First-principles data

Crystal, Space group, Case, lab value, Method, Remark, Result
C₈H₂₂N₂O₂₀, P1̄, -, optical gap = 4.01 eV, optB86b-vdW, -, theoretical band gap 3.15 eV
ordered Sn₀.₇₅Ge₀.₂₅Te, P2/c, +3% axial strain along [001] at fixed cross-section, -, DFT (r2SCAN), -, onset of strong absorption (10 per μm) 0.869 eV; reflectance at 589 nm 68.11 %; refractive index at 589 nm 3.615; extinction coefficient at 589 nm 4.903; refractive index at 193 nm 1.300; extinction coefficient at 193 nm 1.637
C₇H₃F₂Bi, P2₁/m, -, -, rVV10, -, volume 13.4 Å³/atom
HfZrPdS₆, P1, biaxially strained by -2% in the (010) plane, -, HSE06+D3, -, longest distance from Pd to its first shell of neighbours 2.344 Å; strain normal to the (010) plane 2.924 %
RuIr6Ni, P4/mmm, -, -, AM05, -, density of states within about 0.2 eV of the Fermi level 1.045 states/eV per atom
Pb₄N₂HCl, R3̄m, -, -, DFT (PBEsol), -, volume 19.3 Å³/atom
ordered In₀.₂Al₀.₈P₀.₂Sb₀.₈, I4̄, P = 1 GPa, -, hybrid DFT (HSE06), -, theoretical smallest direct gap 2.081 eV
MnNi2Co3, C2/m, -, -, PBEsol+DMFT, -, largest lasting moment of a d shell in the paramagnet 2.325 μB; largest instantaneous moment of a d shell 2.921 μB
ThCu2Sb2, P-3m1, +0.75% biaxial strain in the (0001) plane, -, DFT (PBEsol), -, volume 22.9 Å³/atom
K₂MnCl₄Br₂, I4/mmm, [001] axis strained uniaxially by -1.2%, -, DFT (r2SCAN), -, largest spin moment on one atom 3.076 μB
fergusonite LaNbO4, C2/c, +0.75% shear strain between [100] and [010], "unstrained LaNbO4 (monoclinic fergusonite, C2/c): band gap = 4.35 eV (powder, UV-vis diffuse reflectance)", hybrid DFT (HSE06), -, theoretical band gap 5.46 eV
HfZrTiNi4As3P, Pm, +1% biaxial strain in the (001) plane, -, DFT (r2SCAN), -, longest distance from As to its first shell of neighbours 2.784 Å; strain normal to the (001) plane -0.743 %
ordered Hf₀.₅Zr₀.₅NbGa, I4mm, -, -, MS2, -, density of states within about 0.4 eV of the Fermi level 0.762 states/eV per atom
TaTi₂SiC₄, P3m1, "ε_biax = -4.5% in the (101̄0) plane, all other strains zero", -, hybrid DFT (HSE06), -, theoretical band gap 0.00 eV
LiTiPb₂O₆, I4/m, -, -, hybrid DFT (HSE06), -, density of states within about 0.2 eV of the Fermi level 0.232 states/eV per atom
Mn₃Co₄Al, Cmmm, "Cmmm ordering, 42% unlike pairs", -, PET-OMat-S (machine-learned potential), -, formation energy -0.21 eV/atom
Mg₂BiSbO₆, R3̄, -, -, DFT (r2SCAN), -, volume 12.6 Å³/atom
InAl₂N₂Sb, Cm, -, -, mBEEF, doubtful: it includes the strain energy of another functional's geometry, formation energy -0.52 eV/atom
Zn₂SbMn₃O₈, R3̄m, -, -, hybrid DFT (HSE06), not the ground state, formation energy -1.67 eV/atom
Na2CN2, C2/m, -1% biaxial strain in the (001) plane, -, hybrid DFT (HSE06), doubtful: the differences between the cells may be largely numerical noise or rounding, theoretical band gap 4.24 eV
GeSi₅, P2/c, biaxially strained by +1% in the (001) plane, -, hybrid DFT (HSE06), -, "theoretical smallest direct gap 0.948 eV; hole mass (harmonic mean over directions) 0.205 m_e; energy relative to the unstrained cell 2.237 meV/atom; mean in-plane stress, positive in tension 1.730 GPa"
Ni₅Ag₂Sn, I4/mmm, -, -, DFT (PBEsol), -, bulk modulus 174 GPa
Ag₂HgZrS₂Te₂, C2, -, -, evGW0@r2SCAN, -, theoretical smallest direct gap 1.419 eV
chromium sesquioxide, Immm, 120° spin-spiral state, -, HISS, -, magnetic moment 0.00 μB/atom